Computed values

Compound & Space group & Case & Theory & Result & experimental value \\
\hline
RuIr$_4$ intermetallic & I4/m & - & r2SCAN & volume 14.1 Å³/atom & - \\
yttrium platinum bromide YPtBr & P$\bar{3}$m1 & - & r2SCAN & density 7.37 g/cm³; energy above competing phases 75 meV/atom; cohesive energy 5.30 eV/atom & - \\
bismuth iridium oxide Bi$_6$IrO$_{12}$ & R$\bar{3}$ & - & r2SCAN & theoretical least direct gap 0.71 eV; theoretical band gap with spin-orbit coupling 0.50 eV & - \\
copper mercury oxide Cu$_2$HgO$_4$ & I4$_1$/a & (211) face & r2SCAN & surface energy 1.04 J/m2 & - \\
cadmium zinc selenide CdZn$_4$Se$_5$ & I$\bar{4}$m2 & - & AMSET without the carriers' screening of phonons (r2SCAN's bands fitted to HSE06's, with spin-orbit coupling) & share of polar phonons in the pure crystal's scattering of electrons at 900 K 95 %; ratio of the best axis's peak power factor with electrons at 900 K by AMSET to the worst axis's at that doping 1.0; peak power factor with electrons at 900 K by AMSET along the best axis 5.1 μW/(cm K²); conductivity with 10¹⁹ electrons per cm³ at 900 K by AMSET 120 S/cm; mobility with 10¹⁹ electrons per cm³ at 900 K by AMSET 75 cm²/(V s) & - \\
magnesium zinc selenide MgZn$_3$Se$_4$ & P$\bar{4}$3m & - & r2SCAN & density 4.71 g/cm³; energy above competing phases 14 meV/atom & - \\
lithium tin telluride LiSn$_2$Te$_3$ & P$\bar{3}$m1 & (10$\bar{1}$2) face & r2SCAN+rVV10 & work function 4.74 eV & - \\
Mn & Im$\bar{3}$m & - & OFR2 & formation energy 0.09 eV/atom & Mn (β, P4332): formation enthalpy 2 kJ/mol (298 K) \\
YMg$_3$Ga$_2$ intermetallic & P6/mmm & - & r2SCAN, from the Fermi surface & mean plasma frequency 5.13 eV & - \\
SbAs$_3$Te$_6$ & Cm & (010) face & r2SCAN & surface energy 0.35 J/m2 & - \\
Fe$_6$Ga$_5$ intermetallic & C2/m & - & r2SCAN+DMFT at 600 K with a fixed double counting & resistivity's change with a tenth of the assumed scattering rate 2 %; paramagnet's power factor at 600 K by DMFT 0.1 μW/(cm K²); electrons' thermal conductivity at 600 K by DMFT 8.4 W/(m K) & - \\
B2 RuSi & - & (211) face & r2SCAN & surface energy 1.99 J/m2 & - \\
Cu2AlBSe4 & I-4 & - & r2SCAN's bands fitted to HSE06's (with spin-orbit coupling) & band gap of the bands used, in HSE06 with spin-orbit coupling 2.58 eV & - \\
strontium zinc oxide SrZnO$_2$ & Pnma & - & HSE06 & theoretical least direct gap 3.85 eV; theoretical band gap with spin-orbit coupling 3.85 eV & SrZnO2 (Pnma): band gap 3.95 eV (nanostructure, optical absorption edge) \\
NbMo$_7$ intermetallic & P4/mmm & - & phonons alone in r2SCAN, at 300 K & mean free path of electrons at 300 K in r2SCAN, with any correction for spin-orbit coupling 15.5 nm; phonon-limited resistivity at 300 K in r2SCAN, with any correction for spin-orbit coupling 6.79 μΩ cm & - \\
Li$_3$Mn$_2$(P$_2$O$_7$)$_2$ & P1 & - & r2SCAN & magnetic moment 0.39 μB/atom & - \\